Task: estimate the HSEsol result for Al<sub>2</sub>ScN<sub>3</sub> (space group P6<sub>3</sub>mc) (under +1.12% shear between [1-100] and [11-20]).
Answer: calculated energy gap 4.5 eV

Task: estimate the PBEsol result for TaScO<sub>4</sub> (space group Cmmm).
Answer: calculated energy gap 2.3 eV

Measurements on In0.5Ga0.5N (alloy, wurtzite, P63mc) find a band gap of 1.75 eV (film, 295 K, optical absorption).
Q: What does r2SCAN give for GaInN<sub>2</sub> (space group P3m1) (biaxial ε<sub>∥</sub> = +1%, (10-10) plane)?
A: The calculated energy gap is 0.4 eV.

Q: What does WC give for ZrCs<sub>2</sub>Br<sub>3</sub>I<sub>3</sub> (space group R3m) (biaxial ε<sub>∥</sub> = +2%, (0001) plane)?
A: The calculated energy gap is 2.0 eV.

Q: What does LDA give for ZnPbSSe (space group P3m1) (+1.5% axial strain in the [0001] direction)?
A: The calculated energy gap is 0.3 eV.

Experimentally, ZnO (P63mc) has a band gap of 3.37 eV (powder, 10 K, photoluminescence).
Q: What does PBE0@PBE give for BCT-ZnO?
A: The calculated energy gap is 3.2 eV.

Q: What does PBE+D4 give for a sheet of BiSbTe3 (+1.5% uniaxial strain in its plane, at right angles to a shortest lattice vector, other dimensions held)?
A: The calculated energy gap is 0.8 eV.

Task: estimate the WC result for Ga<sub>2</sub>InAlO<sub>6</sub> (space group P-3m1) (biaxial ε<sub>∥</sub> = +1.5%, (10-10) plane).
Answer: calculated energy gap 1.8 eV

Measurements on Al0.5In0.5N (alloy, wurtzite, P63mc) find an optical gap of 2.56 eV (film, sputtered on sapphire, degenerate n-type 10^20-10^21 cm-3, Burstein-Moss shifted).
Task: estimate the HSE06@PBE result for AlInN<sub>2</sub> (space group Cm).
Answer: calculated energy gap 2.3 eV

Q: What does PBEsol give for TiHfPb<sub>2</sub>O<sub>6</sub> (space group Fm-3m) (biaxial ε<sub>∥</sub> = +0.75%, (001) plane)?
A: The calculated energy gap is 2.3 eV.

Q: What does HSE06@PBE give for PdZnO<sub>2</sub> (space group Pmna)?
A: The calculated energy gap is 2.7 eV.

Q: What does LDA give for LaScSi2O7 (space group C2)?
A: The calculated energy gap is 4.5 eV.

Task: estimate the HSE06@PBE result for HfZr3O8 (space group Pmm2) (+2.4% uniaxial strain along [001]).
Answer: calculated energy gap 6.3 eV

Task: estimate the HSE06@PBE result for a nanosheet of Mo<sub>2</sub>SeS<sub>3</sub> (uniaxial strain ε<sub>xx</sub> = +0.8%, x ∥ shortest lattice vector).
Answer: calculated energy gap 2.2 eV

Task: estimate the r2SCAN+rVV10 result for ZrMoW<sub>2</sub>S<sub>8</sub> (space group P-6m2).
Answer: calculated energy gap 0.0 eV

Q: What does LDA give for Hg<sub>2</sub>CdSe<sub>3</sub> (space group Cm)?
A: The calculated energy gap is 0.0 eV.